Within PBEsol, SnGe2Si3N8 (Pm) (+3.6% biaxial strain in the (001) plane) is found to have a calculated Eg of 2.0 eV. Sr2HfZrO6 (Pmm2, No. 25) was studied in PBE, where its calculated Eg equals 3.5 eV. YPd2Sb2 (P4/nmm) was studied in PBEsol, where its calculated Eg equals 0.0 eV. Within LDA, NdIr3B2 (P6/mmm, No. 191) ([11-20] axis strained uniaxially by -1.2%) is found to have a calculated Eg of 0.0 eV. Al2AsSb (P-4m2, No. 115) ([100] axis strained uniaxially by -3%) was studied in HSE06, where its calculated Eg equals 1.2 eV. RbAgCl2 (P-3m1) was studied in rSCAN, where its calculated Eg equals 3.0 eV. Within HSE06@PBE, MgZn5O6 (Cm) (+1.6% biaxial strain in the (001) plane, other dimensions held) is found to have a calculated Eg of 2.7 eV. Within GLLB-SC, a 2D sheet of SnS is found to have a calculated Eg of 2.4 eV. Within PBEsol, Mn2FeTe3 (R-3c, No. 167) (ε_biax = -3% in the (0001) plane) is found to have a calculated Eg of 0.0 eV. Within PBE, cubic LaTiO3 (Pm-3m, No. 221) (at the lattice parameters of InTiO3) is found to have a calculated Eg of 0.0 eV. Experimentally, unstrained LaTiO3 (Pnma) has a band gap of 0.1 eV (300 K, optical conductivity). Within r2SCAN, MgZnGeSb2 (P-6m2) (at 1 GPa) is found to have a calculated Eg of 0.0 eV. Pb2HfZrO6 (P4/mmm, No. 123) (at 5 gigapascals) was studied in GLLB-SC, where its calculated Eg equals 4.6 eV. Ba2ZrTiO6 (P4/mmm, No. 123) was studied in PBE0, where its calculated Eg equals 4.4 eV. In the lab, Ba2ZrTiO6 (alloy, Pm-3m) shows a band gap of 3.3 eV (diffuse reflectance). A sheet of CdAs2SnS6 was studied in HSE06, where its calculated Eg equals 2.0 eV. AgLiCu2Te2 (P-3m1, No. 164) was studied in LDA, where its calculated Eg equals 0.0 eV. HfZrGe2O8 (C2/m, No. 12) ([010] axis strained uniaxially by +0.5%) was studied in PBE, where its calculated Eg equals 1.4 eV. Within PBE+D3(BJ), W4Se5Te3 (P3m1, No. 156) ([1-100] axis strained uniaxially by -0.75%) is found to have a calculated Eg of 0.2 eV. Within PBEsol, Rh5B4 (P63/mmc) (at 20 GPa) is found to have a calculated Eg of 0.0 eV. Hf2TiC3 (I4/mmm, No. 139) was studied in optB88-vdW, where its calculated Eg equals 0.0 eV. Within rev-vdW-DF2, Sn2Si6C5Ge3 (P3m1) (+4.5% shear strain between [1-100] and [0001]) is found to have a calculated Eg of 0.0 eV. Within HSE06, TiSi7C8 (P3m1, No. 156) is found to have a calculated Eg of 1.5 eV. WHfS2Te2 (P3m1, No. 156) was studied in HSE06, where its calculated Eg equals 0.0 eV. Ir8GeSi7 (R3, No. 146) was studied in PBE, where its calculated Eg equals 0.0 eV. MgZnO2 (P3m1, No. 156) (ε_biax = -0.8% in the (0001) plane) was studied in HSE06@PBE, where its calculated Eg equals 3.3 eV. Experiment gives Mg0.5Zn0.5O (alloy) a band gap of 4.5 eV (film). Al3AsBi2 (P3m1, No. 156) (at the lattice parameters of Al3AsSb2) was studied in PBEsol0, where its calculated Eg equals 1.0 eV. Within PBEsol, a 2D sheet of BiI3 is found to have a calculated Eg of 2.5 eV. Within SCAN, HfSiC2 (P3m1, No. 156) is found to have a calculated Eg of 1.2 eV. Ga2O3 (R-3, No. 148) ([0001] axis strained uniaxially by -1.2%) was studied in PBE0@PBE, where its calculated Eg equals 5.2 eV. In the lab, unstrained Ga2O3 (C2/m) shows a band gap of 4.9 eV (bulk). AuGaSeTe (P4/mmm, No. 123) was studied in r2SCAN, where its calculated Eg equals 0.0 eV. Within PBEsol, a 2D sheet of ScGe2SbSe5 (biaxial in-plane strain ε = +1.5%) is found to have a calculated Eg of 0.7 eV. Ag2CdGeSe4 (P1, No. 1) was studied in PBEsol (remark: doubtful: the gap is so narrow that the bands may be crossed or inverted), where its calculated Eg equals 0.0 eV. Within WC, Mg2Pt (P6_222, No. 180) is found to have a calculated Eg of 0.0 eV.